Computed values

alpha-Al2O3 (space group R-3c); revTPSS; longitudinal speed of sound 10.7 km/s; transverse speed of sound 6.27 km/s; Debye temperature 1008 K; vs experiment: longitudinal speed of sound 10.7 km/s (ceramic, hot-pressed, density 3.92 g/cm3, ultrasonic velocity), transverse speed of sound 6.35 km/s (α-corundum structure, polycrystal, bulk density 3.987 g/cm3), Debye temperature 1040 K (corundum, approximate value)
CdCl2-type CoCl₂; AM05 (remark: it relaxed far from the starting structure); lattice constant a 3.427 Å; lattice constant c 28.430 Å; vs experiment: a = 3.544 Å (CdCl2 type)
griceite (LiF); r2SCAN+rVV10; calculated band gap 10.4 eV; vs experiment: band gap 13.6 eV (direct, at zone centre)
CsLaP4O12 (space group P21), on the r2SCAN structure; G0W0 from r2SCAN; calculated band gap 9.0 eV
zinc-blende GaP (space group F-43m); RPBE (remark: without LO-TO splitting); highest zone-center phonon 336 cm⁻¹; vs experiment: highest zone-centre phonon 365 cm⁻¹ (zincblende, quoted experimental phonon frequency)
zircon-type ZrSiO₄; vdW-DF-cx; lattice constant a 6.623 Å; lattice constant c 6.002 Å; vs experiment: a = 6.616 Å (zircon, X-ray diffraction)
zircon-type HoVO₄; SCAN; isotropic shear modulus 53.8 GPa; isotropic Young's modulus 144 GPa; isotropic Poisson's ratio 0.339; elastic constant C11 264 GPa; elastic constant C12 56.3 GPa; elastic constant C13 97.0 GPa; vs experiment: C11 246.4 GPa
LiIO₃ (space group #173); PBEsol; static dielectric constant 9; vs experiment: static permittivity 6.6 (for longitudinal-wave transducer element)
SmPd₂Al₃ (space group #191); rev-vdW-DF2; volume 18 Å³ per atom; vs experiment: volume 17.76 Å³/atom (diffraction)
A15 Nb₃Ge; SCAN; volume 17 Å³ per atom; vs experiment: volume 17.25 Å³/atom (diffraction)
B2 TlCl; HSE06; isotropic shear modulus 8.47 GPa; isotropic Young's modulus 22.6 GPa; isotropic Poisson's ratio 0.336; elastic constant C11 41.8 GPa; elastic constant C12 13.6 GPa; elastic constant C13 13.6 GPa; vs experiment: shear modulus 9.3 GPa, Young's modulus 24 GPa, Poisson's ratio 0.33 (CsCl type, 300 K, Hill average from single-crystal constants, ultrasonic pulse), C11 40.1 GPa (single crystal), C12 15.5 GPa (cubic, single crystal, 298 K)
D022 VAl3 (space group I4/mmm); r2SCAN+D4; magnetic moment 0.0 μB per atom
Ru₂TiSi (space group #225); HSE06+D3; lattice constant a 5.863 Å; vs experiment: a = 5.96 Å (L2_1, powder, XRD Rietveld refinement)
ZrI₃ (space group #59); r2SCAN; calculated least direct gap 0.51 eV
BiCu₃O₂(SeO₃)₂Cl francisite; r2SCAN0; volume 15 Å³ per atom; vs experiment: volume 14.73 Å³/atom (diffraction)
V₄O₇ (space group #2); PBE+D3; formation energy -2.3 eV per atom; vs experiment: formation enthalpy -635 kcal/mol (298 K)